Simulation summary

Compound; Space group; Case; Functional; Remark; Result; experiment
SrMgVO₄; I4mm, tetragonal; pressurized to 15 GPa; PBE; -; dilatation ΔV/V -8.545 %; -
SrBiSbO₆; P312, trigonal; pressurized to 10 GPa; PBE+D3; -; average volume per atom 14.4 Å^3/atom; -
W₂MnO₆; P1, triclinic; -; PBE+U; -; enthalpy of formation -2.11 eV per atom; -
WAs; I4₁md, tetragonal; -; MS2; -; average volume per atom 15.9 Å^3/atom; -
WTi₃Se₅Te₃; P3m1, trigonal; pressurized to 1 GPa; rVV10; -; density of states N(E) averaged over approximately EF ± 0.4 eV 0.565 states/eV per atom; -
LaBiAl₂O₆; P4₂/mcm, tetragonal; -; RPBE; doubtful: it includes the strain energy of another functional's geometry; enthalpy of formation -2.47 eV per atom; -
NiSi2; I4/mcm; -; GFN1-xTB (tight binding); -; average volume per atom 14.6 Å^3/atom; NiSi2 (Fm-3m): volume = 13.17 Å³/atom (diffraction)
MgZn5O6; Cm; +0.8% biaxial strain in the (001) plane; MACE-MPA-0 (machine-learned potential); -; average volume per atom 12.5 Å^3/atom; -
Al₄As₃Sb; Pmm2, orthorhombic; biaxially strained by -1.6% in the (100) plane; PET-MAD-S 1.6 (machine-learned potential); without LO-TO splitting; ω_max(Γ) 381 cm⁻¹; -
CaAl₂Ge₂; P-3m1, trigonal; -; LDA; -; average volume per atom 20.5 Å^3/atom; volume = 21.68 Å³/atom (293 K, diffraction)
PtNiS₂; Pmmm, orthorhombic; biaxially strained by +3% in the (001) plane; SevenNet-l3i5 (machine-learned potential); -; "strain-induced change in total energy 12.05 meV atom⁻¹; average of the two in-plane principal stresses (tension taken as positive) 3.694 GPa"; -
hexagonal NbSi₂; -; biaxially strained by -3.6% in the (0001) plane; PBEsol; -; "density of states N(E) averaged over approximately EF ± 0.2 eV 0.444 states/eV per atom; strain-induced change in total energy 55.55 meV atom⁻¹; average of the two in-plane principal stresses (tension taken as positive) -17.64 GPa"; -